Calculated properties

Compound; Symmetry; System; observed; Functional; Remark; Average volume per atom [A^3/atom]
B3 V2; No. 63; +1% isotropic strain within the (001) plane; unstrained B3 V2 (Cmcm): volume = 8.41 Å³/atom (diffraction); DFT-HSE06; -; 8.2
Hf2 In1 Nb2; No. 139; -; -; DFT-HSE06; -; 20.3
C4 N2 Ta3 Ti3; No. 99; -; -; DFT-r2SCAN; -; 10.5
Au2 Ta3; No. 139; -; -; EAM (force field); doubtful: it relaxed to a cell whose proportions differ from the given one's by over 8%; 18.2
Y3Ru2In; P4/mmm; -; -; SevenNet-l3i5 (machine-learned potential); -; 22.6
Cu2 Hg1 S1 Sn1 Te3; No. 8; under 3 GPa; -; DFT-r2SCAN; -; 26.5
half-Heusler ScPdSb; -; +1.5% isotropic strain within the (001) plane; -; DFT-PBEsol; -; 21.1
Au4 Ge1 Mg2 Zr1; No. 123; -; -; OFR2; -; 18.0
Ag1 Sc1 Se2; No. 160; uniaxially strained by +3% along [0001]; -; DFT-PBEsol; -; 23.0
Ba3 Hf4 O12 Sr1; No. 38; +2.4% isotropic strain within the (001) plane; -; DFT-PBEsol; -; 14.6
B1 Mg1 N3 Sr2; No. 123; -; -; WC; -; 15.5
Pr1 Rh1 Si1; No. 129; -; -; DFT-PBEsol; -; 19.0